Formula & Space group & System & Theory & Remark & Result & expt. \\
\hline
HfIrRhSc & No. 216 & nickel incorporated on the rhodium sublattice, 1 in every 8 substituted & SOGGA & - & near-Fermi-level density of states (DOS, window half-width ≈ 0.4 eV) 0.631 states/eV per atom & - \\
Cd$_{7}$S$_{2}$Se$_{6}$Sn & No. 8 & neutral cadmium vacancy (site 6 of 7), 32-atom host supercell, chemical potentials taken from the elemental phases & HSE06 & doubtful: it includes the strain energy of another functional's geometry & formation energy E$_{f}$ 1.56 eV & - \\
F$_{6}$Tl$_{2}$Zr & No. 164 & (10$\bar{1}$0) surface plane, 21.0-Å-thick slab & vdW-DF3-opt2 & - & valence band maximum below the vacuum level 7.58 eV & - \\
InSe$_{4}$Y$_{8}$ & No. 87 & (101) surface plane, 7.5-Å-thick slab & PBEsol & - & work function φ 3.00 eV & - \\
Au$_{2}$CaMg$_{2}$ & No. 139 & cadmium incorporated on the magnesium sublattice, 1 in every 10 substituted & HSE06 & - & energy of substitution 0.25 eV & - \\
Rb3MoSe4 & I-43m & - & HSEsol & - & largest atomic spin magnetic moment 0.828 μB & - \\
InN$_{6}$Sc$_{2}$Y$_{3}$ & No. 12 & (100) surface plane, 15.0-Å-thick slab & TM & - & EA 2.86 eV & - \\
NTi$_{6}$ & No. 162 & neutral nitrogen vacancy, 28-atom simulation cell, N-rich chemical potentials & PBEsol & - & formation energy E$_{f}$ 4.23 eV & - \\
CdHg2Zn3Te6 & P31m & - & HSE06 & - & calculated band gap E$_{g}$ 1.12 eV & - \\
Al$_{4}$La & No. 71 & - & optB86b-vdW & - & near-Fermi-level density of states (DOS, window half-width ≈ 0.4 eV) 0.491 states/eV per atom & - \\
Ga$_{8}$SSe$_{4}$Te$_{3}$ & No. 6 & neutral tellurium vacancy (site 1 of 3), supercell size: 32 atoms & r2SCAN+rVV10 & - & calculated max. energy gap near E$_{F}$ 0.456 eV; calculated highest occupied to lowest unoccupied eigenvalue gap 0.456 eV & - \\
AgCdInSe3 & Cm & (010) surface, 8.5 Å film & PBEsol & - & valence band maximum below the vacuum level 5.53 eV & - \\
EuHBr (europium hydride bromide) & No. 129 & (100) surface plane, 4.1-Å-thick slab & PBEsol & - & surface energy per unit area 0.40 J/m2 & - \\
CsCdBr3 & P63/mmc & neutral Cd interstitial, 30-atom cell & r2SCAN+D3(BJ) & - & calculated max. energy gap near E$_{F}$ 2.433 eV; calculated highest occupied to lowest unoccupied eigenvalue gap 2.433 eV & undoped CsCdBr3 (P63/mmc): optical gap = 4.1 eV (experimental value quoted from earlier work) \\
BaGePRh$_{2}$ & No. 107 & - & r2SCAN & - & mean atomic volume 20.8 Å^3/atom & - \\
ordered Mg$_{0.5}$Hg$_{0.5}$S & No. 8 & (010) surface plane, 5.7-Å-thick slab & r2SCAN & - & surface energy per unit area 0.39 J/m2 & - \\